formula & space group & lab value & method & remark & result \\
\hline
orthorhombic W$_3$O$_5$ & #62 & - & r2SCAN meta-GGA & - & average volume per atom 13 Å³ per atom \\
triclinic Zr$_2$Cu$_2$O$_5$ & #2 & - & r2SCAN meta-GGA & - & magnetic moment 0.0 μB/atom \\
Ba2Ca2Sb2O & I4/mmm & - & r2SCAN meta-GGA & - & shear modulus μ 29 GPa; Young's modulus of elasticity 71 GPa \\
monoclinic ZrCu$_2$O$_4$ & #3 & - & r2SCAN meta-GGA & - & average volume per atom 11 Å³ per atom \\
orthorhombic Nb$_8$C & #31 & - & r2SCAN meta-GGA & - & density 8.32 g/cm^3; formation energy with respect to competing phases 29 meV per atom; atomization energy per atom 6.73 eV atom⁻¹; density of states at the Fermi energy 1.10 per eV per atom \\
monoclinic TaFeSr$_2$O$_6$ & #14 & TaFeSr2O6 (alloy, Pnma): band gap = 2.08 eV (nanostructure, diffuse reflectance) & r2SCAN+U & - & calculated lowest direct bandgap 2.70 eV \\
triclinic ScMnCdHoO$_6$ & #2 & - & r2SCAN+U & 4f moments left out; the magnetic order is undecided & maximum magnetic moment on an individual atom 2.61 μ_B; magnetisation μ$_{0M}$ 0.16 T; energy of the lowest non-ferromagnetic order relative to the ferromagnetic state -3 meV per magnetic atom \\
rhombohedral B$_6$As & #166 & - & diffusion Monte Carlo on cohesion (with LDA's fixed nodes, against r2SCAN+rVV10) & - & diffusion Monte Carlo correction to the cohesive energy -0.23 eV atom⁻¹ \\
monoclinic Co$_4$Na$_6$O$_9$Cl & #8 & - & r2SCAN+U & - & average volume per atom 13 Å³ per atom \\
tetragonal WSi$_3$ & #139 & - & r2SCAN meta-GGA & - & average volume per atom 14 Å³ per atom \\
monoclinic ZnFe$_6$ & #12 & - & r2SCAN meta-GGA & - & density 7.96 g/cm^3; formation energy with respect to competing phases 18 meV per atom; atomization energy per atom 4.20 eV atom⁻¹; density of states at the Fermi energy 0.54 per eV per atom \\
hexagonal Al$_3$CdSb$_5$ & #194 & - & r2SCAN+rVV10 & - & ΔE$_f$ 0.1 eV atom⁻¹ \\
monoclinic Ti$_4$InN$_5$ & #12 & - & r2SCAN meta-GGA & - & ΔE$_f$ -1.6 eV atom⁻¹ \\
rhombohedral InScSe$_3$ & #166 & - & r2SCAN+rVV10 & - & average volume per atom 27 Å³ per atom \\
orthorhombic TiSrO & #51 & - & r2SCAN meta-GGA & - & density 4.83 g/cm^3; formation energy with respect to competing phases 78 meV per atom; atomization energy per atom 5.03 eV atom⁻¹; density of states at the Fermi energy 0.35 per eV per atom \\
LiBaRuF6 & P21/c & - & r2SCAN meta-GGA & - & ΔE$_f$ -3.0 eV atom⁻¹ \\